First-principles data

With DFT (PBEsol), we obtain for Na2MgZrSeS3 (space group C2/m) (C2/m order with 50% unlike pairs) an electron effective mass m* of 0.53 m₀.
Calculations on Mg5ZnS2Te4 (space group P3m1) with SOGGA yield a Debye temperature (elastic) of 210.4 K.
Calculations on perovskite thallium manganese trifluoride (+1% uniaxial strain along [001]) with B3PW91 yield a calculated electronic band gap of 4.5 eV.
Calculations on Pb4SnSTe4 (space group I4/mmm) (-0.8% uniaxial strain along [001]) with DFT (LDA) yield a mean atomic volume of 31 A^3/atom.
With HSE06+D3, we obtain for AuS2Cl (space group C2221) a cell length a of 8.213 angstrom, a length of lattice vector b of 10.93 angstrom, a mass density of 4.885 g/cm³, an average nearest-neighbor distance ⟨d_NN⟩ of 2.156 angstrom, a minimum first-shell distance around Au of 2.335 angstrom and a first-shell Au bond distance (max.) of 2.466 angstrom.
With MN15-L, we obtain for lithium cyanide (space group Pnma) (remark: doubtful) a directionally averaged hole effective mass (harmonic mean) of 3.723 m₀.
Calculations on Y3GaO6 (space group Cmc21) (+2.4% uniaxial strain along [100], other dimensions held) with hybrid DFT (HSE06) yield a calculated electronic band gap of 5.3 eV. In the lab, unstrained Y3GaO6 (Cmc21) shows a band gap of 5.49 eV (powder, UV-visible absorption).
Calculations on UPb (space group I41/amd) with DFT (PBEsol) yield a density of electronic states g(E) within roughly 0.2 eV on either side of the Fermi level of 2.414 states/eV per atom, a ⟨v_F⟩ of 1.536 10⁵ m/s, a spin polarisation in the vicinity of the Fermi level of 66.41 % and a maximum local spin moment of 2.365 Bohr magnetons.
Calculations on Cr2MoSe4Te2 (space group P3m1) with r2SCAN+rVV10 (remark: not the ground state; doubtful) yield a mean atomic volume of 22 A^3/atom.
Calculations on Al2InGa5As7Sb (space group Pm) (+0.5% uniaxial strain along [001]) with DFT (r2SCAN) yield a cell length a of 7.077 angstrom, a length of lattice vector b of 4.084 angstrom, a c-axis lattice parameter of 13.68 angstrom, a mass density of 4.967 g/cm³, an average nearest-neighbor distance ⟨d_NN⟩ of 2.483 angstrom and a minimum first-shell distance around Ga of 2.442 angstrom.
Calculations on KIn6 (space group Pm-3m) with DFT (LDA) yield a calculated electronic band gap of 0.0 eV.
Calculations on caesium tellurite (space group P321) with DFT (PBEsol) yield an E_f of -1.6 eV/atom.
Calculations on Sc3NiZn2 (space group P-3m1) (at 3 GPa) with vdW-DF2 yield a calculated electronic band gap of 0.0 eV.
With hybrid DFT (HSE06), we obtain for MgCdHg4S6 (space group Cm) (+0.8% uniaxial strain along [100]) a calculated lowest direct band-gap energy E_dir of 1.368 eV, an energy relative to the unstrained structure of 0.247 meV per atom and a uniaxial stress (tension positive) of 0.417 GPa.
Calculations on V4C2InSn (space group P-6m2) with DFT (PBEsol) yield a mean atomic volume of 13 A^3/atom.
With DFT (PBEsol), we obtain for Ta2Al3 (space group Cmcm) (at 10 GPa) a mean atomic volume of 15 A^3/atom.
Calculations on PtIr3Al4 (space group Im-3m) with DFT (r2SCAN) yield a mass density of 13.35 g/cm³, an average nearest-neighbor distance ⟨d_NN⟩ of 2.609 angstrom, a cell length a of 6.025 angstrom and a mean distance between the iridium site and the 8 closest atoms of 2.609 angstrom.
With DFT (LDA), we obtain for C18H22P2O4 (space group P-1) (remark: doubtful: it includes the strain energy of another functional's geometry) an E_f of -0.3 eV/atom.
With MS0, we obtain for W2MoVTe8 (space group P3m1) (remark: doubtful: it includes the strain energy of another functional's geometry) an E_f of -0.2 eV/atom.
With hybrid DFT (HSE06), we obtain for W2Ru5Ir (space group Amm2) a bulk modulus B of 363 GPa.
With r2SCAN+rVV10, we obtain for SrGe2P2 (space group R-3m) (+1.5% uniaxial strain along [0001]) a density of electronic states g(E) within roughly 0.2 eV on either side of the Fermi level of 0.050 states/eV per atom, an energy relative to the unstrained structure of 1.028 meV per atom and a uniaxial stress (tension positive) of 1.091 GPa.
Calculations on CaGeS2O8 (space group R-3m) with HSE06+BSE yield a ground-state direct-exciton binding energy of 0.841 eV, a lowest optically allowed excitonic transition energy of 4.445 eV and a refractive index at 589 nm including excitonic effects of 1.903.
With AM05, we obtain for RbCr5S8 (space group C2/m) (+0.5% biaxial strain in the (001) plane) a calculated electronic band gap of 0.2 eV.
With DFT (r2SCAN), we obtain for In7Sn5 (space group Pmm2) (remark: doubtful) a density of electronic states g(E) within roughly 0.4 eV on either side of the Fermi level of 0.427 states/eV per atom.